Cd2SeI2 (I-4m2) / HSE / computed bandgap 2.51 eV
ZrCo₃Ge₃ (R3̄m) / r²SCAN / formation energy -0.25 eV atom⁻¹
K₅Ag₆TbCu₂F₃₂ (C2) / HSE / volume per atom 16.6 Å³ per atom
W₃Te₂ (P2₁/m), ISPIN = 1 / r2SCAN+rVV10 / formation energy 0.25 eV atom⁻¹
Ga3SbSeS2 (Cm) / r2SCAN+rVV10 / volume per atom 23.9 Å³ per atom
CaCo₂N₂ (P3̄m1), double counting: fixed, bands: pbesol, kelvin: 600 / PBEsol+DMFT at 600 K with a fixed double counting, paramagnetic / gap in the paramagnetic DMFT spectral function 0.0 eV / DMFT mass enhancement 1.72 / γ per formula unit (DMFT) 19.1 mJ/(mol K²) / maximum persistent local magnetic moment along one axis in the paramagnetic state (DMFT) 0.55 μ_B / largest equal-time local moment along one axis in DMFT 1.69 μ_B
CsFeO2 (P213) / HSE / formation energy -1.74 eV atom⁻¹
BaMoS₃ (Pnma) / r²SCAN / net magnetic moment μ 0.00 μB per atom
A15 Mo₃Si (Pm3̄n) / r²SCAN / bulk modulus B0 265 GPa
MgF₂ (I4̄2d) / r²SCAN / formation energy -3.59 eV atom⁻¹; vs observed: MgF2 (P42/mnm): formation enthalpy -1124 kJ/mol (298 K, experimental value from the JANAF tables)
Ni6Pd8In (Cmmm) / r²SCAN (remark: the magnetic order is undecided) / largest atom-resolved magnetic moment 1.04 μ_B / μ_0M_s 0.34 T / magnitude of the spin polarization at the Fermi level 65 % / energy by which FM order is favored over the best competing order 0.0 meV per magnetic atom
(100)-oriented Rb₂KP surface (F4̄3m) / r²SCAN / workfunction 1.81 eV
CaAlIO₆ (P312) / r²SCAN / formation energy -1.96 eV atom⁻¹
AlSi₅B₂₃ (Cm) / diffusion Monte Carlo on cohesion (with LDA's fixed nodes) / DMC cohesive energy 5.70 eV atom⁻¹
MgMn₂B₄ (Immm) / r²SCAN / energy by which FM order is favored over the best competing order -19 meV per magnetic atom
TiAs (P6₃/mmc) / GGA-PBEsol / formation energy -0.98 eV atom⁻¹
Li₃TiN₂ (Ia3̄), double counting: following, bands: pbesol, kelvin: 600 / PBEsol+DMFT at 600 K, paramagnetic / gap in the paramagnetic DMFT spectral function 0.0 eV / DMFT mass enhancement 1.20 / γ per formula unit (DMFT) 7.4 mJ/(mol K²) / maximum persistent local magnetic moment along one axis in the paramagnetic state (DMFT) 0.20 μ_B / largest equal-time local moment along one axis in DMFT 1.44 μ_B
Cu2CrO5 (I41/a) / r2SCAN+U / largest altermagnetic band splitting 0.50 eV / average altermagnetic (AM) splitting of opposite-spin bands 0.087 eV / stabilization energy of the best altermagnetic state over the best non-altermagnetic state 1.0 meV per magnetic atom
Nd₂Hf₄Al₇ (R3̄m) / the learned potential PET-OMat, at its own relaxed structure and not DFT's / volume after relaxation with a machine learning potential 20.26 Å³ per atom / MLIP formation energy (MLIP-relaxed structures) -0.405 eV atom⁻¹ / machine-learned force field energy above the hull of competing phases at MLFF-optimised geometries 24 meV atom⁻¹
In₂TeS₅ (P3m1) / r2SCAN+rVV10 / crystal density 4.51 g/cm³ / energy relative to competing phases 45 meV atom⁻¹ / atomization energy per atom 3.33 eV atom⁻¹
Ca₃SnO₄ (P2₁/c) / r²SCAN / crystal density 3.85 g/cm³ / energy relative to competing phases 103 meV atom⁻¹ / atomization energy per atom 5.31 eV atom⁻¹
Hg₂Zn₃O₅ (C2) / r2SCAN+rVV10 / formation energy -1.12 eV atom⁻¹
Ni₂SeS (R3̄m) / r2SCAN+rVV10 / formation energy -0.38 eV atom⁻¹
Ba6Nb3Mo4O21 (R-3) / r²SCAN / formation energy -2.84 eV atom⁻¹
YFeIr (Cmcm) / r²SCAN / G-modulus 61 GPa / tensile modulus 160 GPa
La₂ZrO₅ (R3̄m) / r²SCAN / formation energy -3.46 eV atom⁻¹
LaMg₂MnP₃ (P6₃/mmc) / r2SCAN+rVV10 / net magnetic moment μ 0.00 μB per atom
Ti₃SiO₆ (C2) / r2SCAN+U / formation energy -3.02 eV atom⁻¹
Fe₂Ni (I4/mmm) / GGA-PBEsol / largest atom-resolved magnetic moment 2.38 μ_B / μ_0M_s 1.91 T / magnitude of the spin polarization at the Fermi level 18 % / energy by which FM order is favored over the best competing order 9 meV per magnetic atom
GaP₃N₆ (Pna2₁) / r2SCAN+rVV10 / formation energy -0.57 eV atom⁻¹
NiIn₂GeO₆ (Pc) / r2SCAN+U / volume per atom 10.7 Å³ per atom
(110)-oriented Ni₃MnFe₂O₈ surface (Imma) / r²SCAN / E_surf 1.57 J/m^2